Calculated properties

2H-WS<sub>2</sub> [P6<sub>3</sub>/mmc]
functional: rev-vdW-DF2
remark: without LO-TO splitting
ω<sub>max</sub>(Γ): 433 1/cm
measured: highest zone-centre phonon = 438 cm⁻¹ (at 300 K, by infrared reflectance, on a pressed pellet)

LaZnSi (lanthanum zinc silicide) [P-6m2], +1% biaxial strain in the (0001) plane
functional: PET-OMAD-S (machine-learned potential)
remark: without LO-TO splitting
ω<sub>max</sub>(Γ): 306 1/cm